ordered Ga0.75Al0.25P (#115)
functional: r2SCAN
volume per atom: 20.3 Å³/atom

L12 TaCo3 (#221), +2% axial strain in the [001] direction
functional: PET-OMat-S (machine-learned potential)
volume per atom: 12.1 Å³/atom
observed: unstrained TaCo3 (Pm-3m): volume = 12.36 Å³/atom (diffraction)

W (P6/mmm)
functional: r2SCAN
volume per atom: 16.3 Å³/atom
observed: W (Im-3m): volume = 15.85 Å³/atom (298 K, diffraction)

Rh2CuAl (#123)
functional: PBEsol
volume per atom: 12.8 Å³/atom

Be2SeS (P-4m2)
functional: PET-MAD-S 1.6+D3(BJ) (machine-learned potential)
volume per atom: 15.5 Å³/atom

zinc-blende gallium antimonide, under biaxial strain of -0.75% in the (110) plane
functional: PET-OMAD-S (machine-learned potential)
volume per atom: 28.2 Å³/atom

TaCu2Ga (Fm-3m)
functional: LDA
volume per atom: 13.3 Å³/atom

TaAl (#221)
functional: r2SCAN+rVV10
volume per atom: 16.4 Å³/atom

RhO2 (P42/mnm), -3% biaxial strain in the (110) plane
functional: PET-MAD-S 1.6 (machine-learned potential)
volume per atom: 9.9 Å³/atom

ordered Ba0.5Sr0.5Te (#123)
functional: PET-OMAD-S (machine-learned potential)
volume per atom: 39.2 Å³/atom

L10 CuPd
functional: PET-OMAD-S (machine-learned potential)
volume per atom: 13.0 Å³/atom
observed: CuPd (Pm-3m): volume = 13.34 Å³/atom (diffraction)

KLiSe (#129), under biaxial strain of -0.75% in the (110) plane
functional: PBEsol
volume per atom: 23.5 Å³/atom
observed: unstrained KLiSe (P4/nmm): volume = 24.62 Å³/atom (diffraction)

KTaO3 (Pm-3m), at 5 GPa
functional: PBEsol
volume per atom: 12.4 Å³/atom
observed: KTaO3 (Pm-3m) at ambient pressure: volume = 12.69 Å³/atom (298 K, diffraction)

HfWTiC (#187)
functional: PBEsol
volume per atom: 14.8 Å³/atom

half-Heusler MgNiSb (F-43m)
functional: LDA
volume per atom: 17.4 Å³/atom

CaZn2Sb2 (#164), external pressure of 1.5 GPa
functional: PBEsol
volume per atom: 24.1 Å³/atom
observed: CaZn2Sb2 (P-3m1) at ambient pressure: volume = 25.50 Å³/atom (diffraction)

hcp Cd (P63/mmc)
functional: PBEsol
volume per atom: 20.8 Å³/atom
observed: volume = 21.59 Å³/atom (diffraction)

zeta′-Au5Sn
functional: vdW-DF-cx
volume per atom: 18.1 Å³/atom
observed: volume = 17.88 Å³/atom (diffraction)

NbZr2TiN4 (#123)
functional: PET-OMat-S (machine-learned potential)
volume per atom: 11.3 Å³/atom

ordered Mg0.5Zn0.5O (#156)
functional: LDA
volume per atom: 11.3 Å³/atom

palladium (#225), external pressure of 4 GPa
functional: GFN1-xTB (tight binding)
volume per atom: 15.4 Å³/atom
observed: Pd (Fm-3m) at ambient pressure: volume = 14.75 Å³/atom (diffraction)

MnP-type palladium monosilicide
functional: LDA
volume per atom: 14.3 Å³/atom
observed: volume = 14.65 Å³/atom (diffraction)

rock-salt lanthanum phosphide (#225)
functional: optB88-vdW
volume per atom: 27.9 Å³/atom
observed: volume = 27.18 Å³/atom (diffraction)

β-gallium nitride
functional: PBE
volume per atom: 11.9 Å³/atom
observed: GaN (P63mc): volume = 11.52 Å³/atom (diffraction)